DFT results

Calculations on melilite-type CoCa₂Si₂O₇ with DFT-r2SCAN yield a maximum site-projected spin moment of 2.533 Bohr magnetons. When CoCa2Si2O7 (P-421m) is measured, the ordered moment is 3.1 μB (melilite (averaged tetragonal structure), single crystal, for Co, 2 K, single-crystal neutron diffraction). Calculations on a film, in (001) orientation, of VEuO₄ (about 11 Å thick, with S for the outermost O) with HSEsol (remark: doubtful: the run may have ended in a false, metastable or unconverged electronic or spin state) yield a maximum site-projected spin moment of 6.438 Bohr magnetons.